crystal; symmetry; system; experiment; functional; remark; result
SrCaSF₂; P4/mmm; superlattice with 2/2 periodicity; -; r²SCAN+D4; -; total (electronic + ionic) dielectric constant 17.1
Hf₄AuSiC₂; P6̄m2; -; -; DFT-r2SCAN; -; "phonon resistivity ρ_ph perpendicular to c at T = 300 K 33.61 uOhm cm; c-axis resistivity due to electron-phonon scattering at 300 K 107.1 uOhm cm; EPC constant λ 0.501; electron MFP at 300 K 4.888 nm"
GaPSe4; P-42c; at 1 GPa; -; PET-OMat-S+D3(BJ) (machine-learned potential); without LO-TO splitting; highest optical phonon frequency at Γ 426 cm^-1
BaCa₂Bi₂ intermetallic; P3̄m1; -; -; PBEsol+D3(BJ); -; "elastic stiffness constant C33 35.41 GPa; elastic stiffness constant C44 25.99 GPa; highest zone-center phonon frequency of the computed cell 180.5 cm^-1; ν_VRH 0.280; longitudinal sound speed in the polycrystalline material 3.105 km s⁻¹; transverse sound velocity v_t of the polycrystalline aggregate 1.716 km s⁻¹"
Nb5Co; P4/mmm; -; -; DFT-r2SCAN; -; "unit-cell parameter a 3.240 Å; lattice parameter c 9.538 Å; density ρ 8.680 g cm⁻³; mean nearest-neighbour distance 2.770 Å; mean separation ⟨d⟩ between cobalt and its 8 closest neighbors 2.710 Å"
Mg₂ZrCu intermetallic; I4/mmm; -; -; DFT-PBEsol; -; electrical resistivity at 300 K 35.6 uOhm cm
Ga5P2As3; I-4m2; -; GaAs0.6P0.4 (alloy, F-43m): band gap 1.91 eV (300 K); N12-SX; -; calculated band-gap energy 2.04 eV
SrSnAs (strontium tin arsenide); P2₁/m; -; -; PBEsol+D3(BJ); -; calculated band-gap energy 0.00 eV